First-principles data

CoRhCaP₂ (No. 119); DFT (PBEsol); lowest q = 0 optical phonon frequency ν_opt (minus sign if imaginary) 139.3 cm⁻¹
SnNiRhSc (No. 119), on the lattice of ScRhPtSn; BEEF-vdW; mean Fermi velocity ⟨v_F⟩ 1.989 10⁵ m/s; maximum site-projected spin moment 0.000 μB
Cu₂Pd₃Mg (No. 164), +4.5% biaxial strain in the (10-10) plane; DFT (r2SCAN) (remark: doubtful: two programs disagree under PBEsol); 193 nm refractive index 1.028
AgNb₃ (No. 129); PET-OMat-S (machine-learned potential) (remark: without LO-TO splitting); highest-frequency Γ mode without LO–TO splitting 217 cm⁻¹
CuRu4Ni3 (P2/m); DFT (LDA); formation energy from the elements 0.20 eV/atom
VMn8 (I4/mmm); DFT (PBEsol); theoretical E_g 0.00 eV
TaTi3C2Ge2 (Pmm2); rSCAN (remark: doubtful: it includes the strain energy of another functional's geometry); formation energy from the elements -0.40 eV/atom
Ni₇Mo (No. 187), +0.5% biaxial strain in the (0001) plane; PET-OMat-S (machine-learned potential); average volume per atom 11.4 Å³/atom
Al₂Ca₂Se₅ (No. 164); rSCAN; theoretical minimum direct band gap 1.309 eV
Ni2In-type CaH2 (P63/mmc), started as P63/mmc; hybrid DFT (HSE06); average volume per atom 11.2 Å³/atom; vs measured: CaH2 (Pnma): volume = 11.98 Å³/atom (diffraction)
BaSrPt2Ga3 (Cm); DFT (PBEsol); density of states N(E) averaged over approximately E_F ± 0.2 eV 0.467 states/eV per atom
InAu₈ (No. 139); optB86b-vdW (remark: doubtful: it includes the strain energy of another functional's geometry); formation energy from the elements -0.05 eV/atom
Zr₂S₃Se (No. 8); r²SCAN+D3(BJ); theoretical density 5.188 g/cc; average nearest-neighbor distance ⟨d_NN⟩ 2.475 Å; lattice parameter a 7.716 Å; unit-cell edge length b 6.218 Å; unit-cell edge length c 5.928 Å; cell angle beta (conventional cell) 126.4 deg
Sn₃Li₂SiTe₆ (No. 12); PET-OMAD-S (machine-learned potential); bulk modulus B 40 GPa
CrV₂Si₆ (No. 21), +2% biaxial strain in the (100) plane; DFT (r2SCAN); density of states N(E) averaged over approximately E_F ± 0.2 eV 0.578 states/eV per atom; average in-plane stress (σ_xx + σ_yy)/2 (tensile > 0) 9.007 GPa
IrBiS (P213), -3.6% uniaxial strain along [001], other dimensions held; hybrid DFT (HSE06) (remark: doubtful); harmonic mean of the directional hole effective masses 0.356 m_e
NbCuO₃ (No. 148); DFT (PBEsol); average volume per atom 11.1 Å³/atom; vs measured: NbCuO3 (C2/m): volume = 13.54 Å³/atom (diffraction)
Ag₆Co₂Ti₃Zr₅ (No. 107), at 10 GPa; PET-OMat-S (machine-learned potential); average volume per atom 16.6 Å³/atom
HfSe2 (Pca21); DFT (r2SCAN); theoretical density 8.175 g/cc; average nearest-neighbor distance ⟨d_NN⟩ 2.637 Å; lattice parameter a 6.663 Å; unit-cell edge length b 6.356 Å; unit-cell edge length c 6.455 Å; mean distance between the Se site and its first-shell neighbors 2.739 Å; vs measured: HfSe2 (P-3m1): density = 7.46 g/cm³
Ag₄Mg₆Ba (No. 187); mBEEF; theoretical E_g 0.00 eV
SnSi₃ (No. 115); DFT (r2SCAN); theoretical density 3.598 g/cc; average nearest-neighbor distance ⟨d_NN⟩ 2.457 Å; lattice parameter a 4.036 Å; unit-cell edge length c 11.50 Å; mean Sn-site bond distance (CN = 4) 2.558 Å
TiW₃S₆Te₂ (No. 44); rVV10; formation energy from the elements -0.74 eV/atom
GaCoMnTi (No. 216), -1.6% biaxial strain in the (001) plane; DFT (r2SCAN) (remark: doubtful); average volume per atom 13.5 Å³/atom
Sn₂CuSb₃ (No. 8), -0.5% biaxial strain in the (001) plane; DFT (r2SCAN); maximum first-shell bond length around copper 2.566 Å; strain perpendicular to the (001) plane 0.311 %
RuCaSr₂O₆ (No. 87), -0.8% biaxial strain in the (001) plane; DFT (LDA); net spin moment 0.17 μB per atom
Sr2AgO2I (R-3m); SevenNet-l3i5 (machine-learned potential); bulk modulus B 47 GPa
Ge3Sn2Se2Te3 (C2/m); DFT (PBEsol); mean Ge-site bond distance (CN = 6) 2.913 Å
BiMnKCl₆ (No. 149), spins alternating (0001) planes; DFT (PBEsol); maximum site-projected spin moment 4.407 μB; energy difference ΔE with respect to the ferromagnetically initialised state -0.55 meV per Mn atom
Sn₃TaSe₈ (No. 10); rev-vdW-DF2; average volume per atom 25.6 Å³/atom
Pt₄VSi₅ (No. 156); DFT (PBEsol) (remark: without LO-TO splitting); highest-frequency Γ mode without LO–TO splitting 339 cm⁻¹
HfNbB₂ (No. 38); OFR2; formation energy from the elements -0.81 eV/atom
zirconia, two-dimensional crystal; DFT (PBEsol); electron affinity χ 3.38 eV